Calculated properties

## TiGeO4 in Cmmm
PBEsol+U results
B_0: 229 GPa

## NaBiS2 in Cccm
PBEsol results
B_0: 48 GPa

## trirutile lithium hexafluorotitanate, same cell size and shape as Li2MnF6
PBE results
B_0: 59 GPa

## Ba2HfO4 in I4/mmm
CHGNet 0.3.0 (machine-learned potential) results
B_0: 103 GPa

## Cu in Fm-3m
PBE results
B_0: 138 GPa
measured: bulk modulus 137 GPa (fcc, 298 K)

## TiNi3 in Pm-3m, same cell size and shape as FeNi3
PBEsol results
B_0: 278 GPa

## AgAuS in Cmcm
optB88-vdW results
remark: doubtful: it relaxed to a cell whose proportions differ from the given one's by over 8%
B_0: 55 GPa

## CdZnAsI in R3m
PET-MAD-S 1.6+D3(BJ) (machine-learned potential) results
B_0: 32 GPa

## NbWCrN3 in P3m1
MACE-MPA-0 (machine-learned potential) results
remark: not the ground state
B_0: 340 GPa

## CdHgTe2 in P3m1
PET-MAD-S 1.6 (machine-learned potential) results
B_0: 39 GPa

## rutile titanium(IV) oxide
PET-MAD-S 1.6 (machine-learned potential) results
B_0: 217 GPa
measured: bulk modulus 209 GPa (rutile, ultrasonic)

## tantalum(III) nitride in P-6m2, same cell size and shape as VN
PBE results
B_0: 849 GPa
measured: unstrained TaN (P-62m): bulk modulus 288 GPa (powder, synchrotron X-ray diffraction in a diamond anvil cell)

## Mn4N in Pm-3m
PBEsol results
remark: doubtful
B_0: 255 GPa

## Li2NbAsO6 in R3
SevenNet-l3i5 (machine-learned potential) results
B_0: 80 GPa

## Ga8SnGeO16 in P-1
GFN1-xTB (tight binding) results
B_0: 109 GPa

## RuCuAl in F-43m
vdW-DF2 results
B_0: 120 GPa

## Sr3MgSi8 in R32
SevenNet-0 (machine-learned potential) results
remark: doubtful: it relaxed to a cell whose proportions differ from the given one's by over 8%
B_0: 57 GPa

## Nb2AsP3 in Cm
MACE-MPA-0 (machine-learned potential) results
B_0: 164 GPa

## spinel CdIn2O4 in Fd-3m, on the lattice of ZnIn2O4
PET-MAD-S 1.6 (machine-learned potential) results
B_0: 219 GPa

## B2 ScCu in Pm-3m
r2SCAN results
B_0: 96 GPa

## TiSnSi2O8 in Pmmm
PBE results
B_0: 213 GPa

## NbBi in I41md
LDA results
B_0: 126 GPa

## NaIn3 in Pm-3m
vdW-DF-cx results
B_0: 33 GPa

## Ag4ClI3 in P3m1
PET-MAD-S 1.6+D3(BJ) (machine-learned potential) results
B_0: 20 GPa

## HfWVC2 in R3m
PET-OMat-S (machine-learned potential) results
B_0: 233 GPa

## In3Ga2AlSb6 in Cm
PET-OMAD-S (machine-learned potential) results
B_0: 45 GPa

## CoCu3 in Pmm2
EAM (force field) results
B_0: 135 GPa

## rhombohedral CsGeBr3 in R3m
PET-OMAD-S (machine-learned potential) results
B_0: 14 GPa

## Pd4Ni2Ge3 in Amm2
PET-OMat-S (machine-learned potential) results
B_0: 154 GPa

## R8 germanium in R-3
PBE results
B_0: 55 GPa
measured: Ge (phase not stated): bulk modulus 75.4 GPa (273 K, cubic, from single-crystal elastic constants)

## Hf2SnSiO8 in I-4m2
MACE-MPA-0+D3(BJ) (machine-learned potential) results
B_0: 206 GPa

## rock-salt PbSe in Fm-3m
PBE results
B_0: 47 GPa
measured: bulk modulus 47.7 GPa (cubic, from elastic constants)